Computed values

Ni4SiGe3 (Pm), +2% uniaxial strain along [010], other dimensions held
functional: DFT (PBE)
near-Fermi-level density of states (DOS, window half-width ≈ 0.2 eV): 0.337 states/eV per atom
uniaxial stress (+ tensile, − compressive): 3.388 GPa

rhombohedral Li2Mn3NiO8 (No. 166)
functional: HSE06 hybrid DFT
remark: not the ground state
maximum site-projected spin moment: 2.696 μ_B
observed: LiNi0.5Mn1.5O4 (P4332): ordered moment = 2.8 μB (for Mn, at 5 K, by neutron diffraction, on a powder)